Computed values

[DFT (LDA)] Fe3PbSb2 (P-6m2) (remark: doubtful: it includes the strain energy of another functional's geometry): ΔHf = 0.31 eV atom⁻¹
[SCAN+rVV10] ordered Mo0.25W0.75 (Immm): volume = 15.6 A^3/atom
[r2SCAN+D3(BJ)] Ba2LaNbO6 (C2/m) (remark: without LO-TO splitting): highest Γ-point phonon frequency = 771 cm^-1
[DFT (r2SCAN)] Pd2AuAl (P4/mmm) (remark: without LO-TO splitting): highest Γ-point phonon frequency = 325 cm^-1
[DFT (PBEsol)] YSc2In3S6 (C2/m) (remark: doubtful): mean electronic dielectric constant ε∞ = 10.70, direction-averaged n(0) = 3.271
[DFT (PBEsol)] Hg3STe2 (P3m1) (remark: without LO-TO splitting): highest Γ-point phonon frequency = 238 cm^-1
[AFQMC] cubic CaSiO3 perovskite (Pm-3m): cohesive energy per atom = 6.091 eV atom⁻¹
[PET-OMAD-S (machine-learned potential)] tetragonal KN3, -1% [100] uniaxial strain: volume = 16.1 A^3/atom [experimental value: unstrained KN3 (I4/mcm): volume = 16.62 Å³/atom (diffraction)]